Simulation summary

When HfTi2In (P4/mmm, no. 123) is calculated with GGA-PBEsol, the unit-cell edge length a is 4.231 Å, the length of lattice vector c is 4.145 Å, the density ρ is 8.706 g/cm3 and the mean nearest-neighbor separation is 2.962 Å. When VZn2 (P6/mmm) is calculated with GGA-PBEsol (remark: not the ground state; doubtful; without LO-TO splitting), the ω_max(Γ) is 274 cm-1. We ran HLE17 on BaLaCuO4 (I4mm, no. 107) and found that its density of electronic states g(E) within roughly 0.2 eV on either side of the Fermi level is 0.306 states/eV per atom. We ran GGA-PBEsol on TiSiC2 (R3m, no. 160) (+0.5% uniaxial deformation along [0001]) and found that its mean atomic volume is 11.6 Å³/atom. We ran rVV10 on Sc2ZnAg (Fm-3m, no. 225) and found that its mean atomic volume is 19.7 Å³/atom. We ran GGA-PBEsol on tungsten monohydride (WH) (P63/mmc, no. 194) and found that its density of electronic states g(E) within roughly 0.4 eV on either side of the Fermi level is 0.366 states/eV per atom. We ran GGA-PBEsol on CZTSe (Cu2ZnSnSe4) (I-42m, no. 121) and found that its formation energy is -0.36 eV per atom. Measurements on Cu2ZnSnSe4 (I-4) find a formation enthalpy of -0.5079 eV/atom (calorimetry of direct synthesis from the elements). We ran GGA-PBEsol on Pt5Cd (Cmmm) (remark: without LO-TO splitting) and found that its ω_max(Γ) is 193 cm-1. When L12 VNi3 is calculated with MS1, the density of electronic states g(E) within roughly 0.2 eV on either side of the Fermi level is 0.881 states/eV per atom, the average electron speed at the Fermi level is 2.034 10⁵ m/s, the degree of spin polarisation around EF is 89.33 % and the maximum local spin moment is 1.101 μ_B. When Sn2SeS3 (R-3m, no. 166) is calculated with B1WC, the calculated E_gap is 1.63 eV. We ran PET-OMAD-S (machine-learned potential) on CaHfTiPt2 (I-4m2) and found that its Hill-averaged shear modulus GH is 27.90 GPa, its E_Hill is 77.52 GPa, its C11 is 153.2 GPa, its C12 is 94.50 GPa, its C13 is 101.7 GPa and its C33 is 147.2 GPa. We ran r²SCAN on Cd4ZnGa (P4/mmm, no. 123) and found that its density of electronic states g(E) within roughly 0.2 eV on either side of the Fermi level is 0.315 states/eV per atom, its intraband plasma frequency ωp (isotropic average) is 8.972 eV, its basal-plane Drude plasma energy ħω_p is 9.224 eV, its ωp ∥ c is 8.443 eV, its directionally averaged resistivity–mean free path product is 8.814 10⁻¹⁶ Ω m² and its basal-plane ρλ is 8.537 10⁻¹⁶ Ω m². We ran MACE-MPA-0 (machine-learned potential) on fluorite-type platinum dialuminide (Fm-3m, no. 225) (remark: without LO-TO splitting) and found that its ω_max(Γ) is 283 cm-1. When cobalt mononitride (CoN) (F-43m, no. 216) (-4.5% strain along [110], no Poisson relaxation) is calculated with HSE, the density of electronic states g(E) within roughly 0.2 eV on either side of the Fermi level is 0.538 states/eV per atom, the average electron speed at the Fermi level is 6.130 10⁵ m/s, the strain energy per atom is 17.32 meV atom⁻¹ and the uniaxial stress (+ tensile, − compressive) is -15.06 GPa. We ran PBEsol+DMFT on ZrNiAuAl (P-6m2, no. 187) and found that its largest local d moment surviving at long times in the paramagnet is 0.078 μ_B, its highest instantaneous on-site magnetic moment of the d electrons is 1.004 μ_B and its quasiparticle mass enhancement is 1.157. We ran r2SCAN+D4 on Sr2P2O7 (C2/m) and found that its electron effective mass is 0.51 mₑ.